[PBE0@PBE] tetragonal ordered Ba0.5Sr0.5HfO3 [P4/mmm]: calculated band gap = 6.16 eV
[GW (G₀W₀@PBE)] aluminum nitride (AlN), under biaxial strain of -1% in the (0001) plane: calculated min. direct gap = 5.725 eV; vs lab value: unstrained AlN (2H, P63mc): band gap 6.2 eV (300 K)
[PBEsol] tetragonal Y2O2Se [I4/mmm]: a-axis lattice constant = 3.782 angstrom, c-axis length = 11.94 angstrom, ρ = 5.616 g/cm3, nearest-neighbor distance averaged over all atoms = 2.410 angstrom
[MACE-MPA-0+D3(BJ) (machine-learned potential)] Hf3Si3N8 [C2]: G_VRH = 53.29 GPa, Hill Young's modulus E_H = 145.1 GPa, polycrystalline Poisson's ratio ν (Hill average) = 0.361, aggregate compressional wave velocity V_P = 5.713 km s⁻¹, transverse wave speed c_T in a polycrystalline solid = 2.661 km s⁻¹, elastic Debye temperature θ_D = 394.9 K
[LDA] VC [P-6m2] (remark: doubtful): V/N = 8.8 Å³ per atom; vs lab value: VC (Fm-3m): volume 9.14 Å³/atom (diffraction)
[PBEsol+D3(BJ)] tetragonal copper zinc oxide (Cu2ZnO4) [I41/a]: calculated band gap = 0.00 eV
[PBE] BaPbTiSnO6 [P42/mmc], -1.6% uniaxial strain along [001]: energy relative to the unstrained structure = 2.489 meV atom⁻¹, applied uniaxial stress (σ > 0 for tension) = -3.581 GPa
[revTPSS] MnIrNiIn [F-43m]: DOS within ~0.2 eV of E_F = 0.567 states/eV per atom, average Fermi velocity = 4.132 10⁵ m/s, spin polarisation in the vicinity of the Fermi level = -21.00 %, highest spin moment of any atom = 3.597 Bohr magnetons
[HSE06@PBE] Li2SbNbO6 [R-3]: calculated min. direct gap = 5.243 eV
[SevenNet-l3i5 (machine-learned potential)] CO2 [P6222]: energy difference ΔE with respect to the P6422 phase = -2.29 meV atom⁻¹
[LDA] trigonal TaMoS2Se2 [P3m1], external pressure of 1.5 GPa: density of states at the Fermi level = 0.495 states/eV per atom
[SevenNet-l3i5 (machine-learned potential)] rhombohedral ZnSiO3 [R32], under biaxial strain of +1% in the (0001) plane: energy relative to the unstrained structure = 2.551 meV atom⁻¹, average in-plane normal stress (+ tensile, − compressive) = 4.385 GPa
[r²SCAN] cubic intermetallic PdNi [Pm-3m]: DOS within ~0.2 eV of E_F = 0.954 states/eV per atom, average Fermi velocity = 4.230 10⁵ m/s, spin polarisation in the vicinity of the Fermi level = -78.44 %, highest spin moment of any atom = 0.990 Bohr magnetons
[r²SCAN] SrCaO2 [R-3m]: lowest zone-centre optic mode frequency (negative when imaginary) = 140.2 1/cm
[PET-OMat-S+D3(BJ) (machine-learned potential)] In3P2As [P3m1], -0.75% biaxial strain in the (0001) plane: lowest zone-centre optic mode frequency (negative when imaginary) = 39.01 1/cm
[PBE+U] orthorhombic Gd3RhGeSi [Pnma]: highest spin moment of any atom = 6.960 Bohr magnetons
[PBEsol] orthorhombic cadmium zinc telluride (Cd2ZnTe3) [Imm2], (010) plane strained biaxially by -3%, remaining dimensions unchanged (remark: without LO-TO splitting): highest phonon wavenumber at q = 0 (without LO–TO splitting) = 198 1/cm
[PBE+U] EuNdB12 [Fm-3m]: a-axis lattice constant = 8.306 angstrom
[PET-OMAD-S (machine-learned potential)] karrooite (MgTi2O5) [Cmcm]: V/N = 11.3 Å³ per atom; vs lab value: volume 11.37 Å³/atom (diffraction)
[PBEsol] Mn3Fe3GaGe [P4mm]: DOS within ~0.2 eV of E_F = 0.716 states/eV per atom, spin polarisation in the vicinity of the Fermi level = 23.71 %, highest spin moment of any atom = 2.157 Bohr magnetons
[PBEsol] rhombohedral copper chromium sulfide (CuCrS2) [R3m], (0001) plane strained biaxially by +2%, remaining dimensions unchanged: nearest-neighbor distance averaged over all atoms = 2.285 angstrom, minimum distance from S to its nearest neighbors = 2.201 angstrom, maximum first-shell S–neighbour separation r_max = 2.490 angstrom
[PBE] tetragonal intermetallic Fe2Pd [I4/mmm], with the lattice vectors of Fe2Ni: net magnetization = 1.75 μB/atom
[PBEsol] orthorhombic tin cadmium fluoride (SnCd2F6) [Cmmm]: direction-averaged hole mass m_h (harmonic mean) = 3.060 m_0
[PBE] rhombohedral lead tin antimonide (PbSnSb2) [R3m] (remark: without LO-TO splitting): highest phonon wavenumber at q = 0 (without LO–TO splitting) = 115 1/cm